{"formula": "Br2 Cl4 Cs2 Pb1", "sg": "I4/mmm, no. 139", "xc": "DFT-HSE06", "remark": "without LO-TO splitting", "top zone-centre optical mode [cm^-1]": 251}
{"formula": "NbRhCo2", "sg": "P4/mmm", "xc": "PET-OMAD-S (machine-learned potential)", "remark": "without LO-TO splitting", "top zone-centre optical mode [cm^-1]": 240}
{"formula": "ordered Ba₀.₂₅Sr₀.₇₅CdIn", "sg": "Pm, no. 6", "xc": "DFT-PBEsol", "remark": "without LO-TO splitting", "top zone-centre optical mode [cm^-1]": 144}
{"formula": "PtCd5", "sg": "Cmmm", "xc": "DFT-HSE06", "remark": "without LO-TO splitting", "top zone-centre optical mode [cm^-1]": 144}
{"formula": "Al3 Cu1 Ni1 Pt1", "sg": "P4mm, no. 99", "xc": "MACE-MPA-0 (machine-learned potential)", "remark": "without LO-TO splitting", "top zone-centre optical mode [cm^-1]": 329}
{"formula": "Al2 Mg1 Se4", "sg": "I4̄2m, no. 121", "xc": "DFT-r2SCAN", "remark": "without LO-TO splitting", "top zone-centre optical mode [cm^-1]": 419}
{"formula": "YAuIn5", "sg": "P4/mmm", "xc": "PET-OMAD-S (machine-learned potential)", "remark": "without LO-TO splitting", "top zone-centre optical mode [cm^-1]": 162}
{"formula": "Cu1 Ir1 Ti1", "sg": "Cmcm, no. 63", "case": "under 5 GPa pressure", "xc": "PET-OMAD-S (machine-learned potential)", "remark": "without LO-TO splitting", "top zone-centre optical mode [cm^-1]": 290}
{"formula": "B2 K1 O6 Ta1", "sg": "R3̄, no. 148", "xc": "DFT-r2SCAN", "remark": "without LO-TO splitting", "top zone-centre optical mode [cm^-1]": 1241}
{"formula": "Al5 As3 In1 P3", "sg": "P3m1, no. 156", "xc": "DFT-HSE06", "remark": "without LO-TO splitting", "top zone-centre optical mode [cm^-1]": 468}
{"formula": "Ba2 Bi2 Cd1", "sg": "Cmc2₁, no. 36", "xc": "DFT-r2SCAN", "remark": "without LO-TO splitting", "top zone-centre optical mode [cm^-1]": 114}
{"formula": "tetragonal zircon bismuth vanadium tetraoxide", "sg": "I4₁/amd, no. 141", "case": "under biaxial strain of +2.25% in the (001) plane, other dimensions fixed", "experimental value": "unstrained BiVO4 (I41/amd): highest zone-centre phonon = 858 cm⁻¹ (Raman)", "xc": "DFT-r2SCAN", "remark": "without LO-TO splitting", "top zone-centre optical mode [cm^-1]": 850}
{"formula": "CdZnTe2", "sg": "Pmm2", "case": "-2% biaxial strain in the (001) plane", "xc": "DFT-r2SCAN", "remark": "without LO-TO splitting", "top zone-centre optical mode [cm^-1]": 195}
{"formula": "GaS (gallium monosulfide)", "sg": "Pnnm, no. 58", "experimental value": "GaS (hexagonal layered, P63/mmc): highest zone-centre phonon = 360 cm⁻¹ (300 K, Raman spectroscopy)", "xc": "DFT-r2SCAN", "remark": "without LO-TO splitting", "top zone-centre optical mode [cm^-1]": 399}
{"formula": "B2 CoFe", "sg": "Pm-3m", "case": "-1% biaxial strain in the (111) plane", "xc": "DFT-r2SCAN", "remark": "without LO-TO splitting", "top zone-centre optical mode [cm^-1]": 291}
{"formula": "Au1 P1 Sr1", "sg": "P6₃/mmc, no. 194", "xc": "DFT-PBEsol", "remark": "without LO-TO splitting", "top zone-centre optical mode [cm^-1]": 230}
{"formula": "Hg1 Pd3", "sg": "I4/mmm, no. 139", "xc": "DFT-HSE06", "remark": "without LO-TO splitting", "top zone-centre optical mode [cm^-1]": 187}
{"formula": "KRb4CuO2Se", "sg": "P4/mmm", "xc": "DFT-r2SCAN", "remark": "without LO-TO splitting", "top zone-centre optical mode [cm^-1]": 633}
{"formula": "CsCuSe", "sg": "Cmcm", "case": "-1.2% uniaxial strain along [100]", "xc": "DFT-r2SCAN", "remark": "without LO-TO splitting", "top zone-centre optical mode [cm^-1]": 331}
{"formula": "NbTi2Ru3", "sg": "P4/mmm", "xc": "DFT-r2SCAN", "remark": "without LO-TO splitting", "top zone-centre optical mode [cm^-1]": 328}
{"formula": "monoclinic Ba₂BiTaO₆", "case": "(100) biaxial strain, ε = +2%", "xc": "DFT-r2SCAN", "remark": "without LO-TO splitting", "top zone-centre optical mode [cm^-1]": 753}
{"formula": "ordered Hg₀.₇₅Zn₀.₂₅Se₀.₂₅Te₀.₇₅", "sg": "Pmm2, no. 25", "case": "(001) biaxial strain, ε = +0.8%", "xc": "DFT-r2SCAN", "remark": "without LO-TO splitting", "top zone-centre optical mode [cm^-1]": 176}
{"formula": "ScNi2Al", "sg": "P63/mmc", "xc": "MACE-MPA-0 (machine-learned potential)", "remark": "without LO-TO splitting", "top zone-centre optical mode [cm^-1]": 341}
{"formula": "Hf2 N3 Y1", "sg": "P3̄m1, no. 164", "case": "+1% axial strain in the [0001] direction", "xc": "SevenNet-0 (machine-learned potential)", "remark": "without LO-TO splitting", "top zone-centre optical mode [cm^-1]": 420}